## KNi2Te3 (P-3m1)
DFT (r2SCAN) results
energy of formation: -0.44 eV/atom

## Y2Pt3Si (P21/m)
DFT (r2SCAN) results
net moment: 0.00 μB/atom

## LaY3S6 (P21/m)
hybrid DFT (HSE06) results
calculated band gap: 1.88 eV

## Sm2Mg5Ni2Cd (Amm2)
DFT (r2SCAN) results
remark: 4f moments left out
net moment: 0.00 μB/atom

## AlSi2O5(OH) (P1)
hybrid DFT (HSE06) results
calculated band gap: 7.02 eV

## Rb2NaOsO6 (Fmm2)
r2SCANh results
energy of formation: -1.37 eV/atom

## NiFeF6 (P4/mmm)
r2SCAN+U results
density: 3.49 g/cm³
energy above competing phases: 61 meV/atom
states at Fermi level: 0.15 per eV per atom

## Zr6MoSb2 (P-62m)
DFT (r2SCAN) results
net moment: 0.00 μB/atom

## BiVO4 (P21/m)
DFT (PBE) results
volume: 14.1 Å³/atom
measured: BiVO4 (Pbcn): volume = 13.46 Å³/atom (diffraction)

## Cd4Zn (P-3m1)
DFT (r2SCAN) results
density: 8.39 g/cm³
energy above competing phases: 61 meV/atom
cohesive energy: 1.09 eV/atom
states at Fermi level: 0.32 per eV per atom

## RbScSe2 (R-3m)
r2SCANh results
calculated least direct gap: 3.04 eV
density: 4.35 g/cm³

## SrN (C2/m)
DFT (PBEsol) results
volume: 20.7 Å³/atom

## Ag2HgBr4 (I-4)
HSEsol results
volume: 31.0 Å³/atom

## As2SeS2 (Pmn21)
hybrid DFT (HSE06) results
calculated least direct gap: 1.77 eV

## Cs3Er2F9 (R3m)
DFT (r2SCAN) results
remark: 4f levels left out
calculated band gap: 7.60 eV

## rock-salt CaTe
hybrid DFT (HSE06) results
calculated least direct gap: 3.53 eV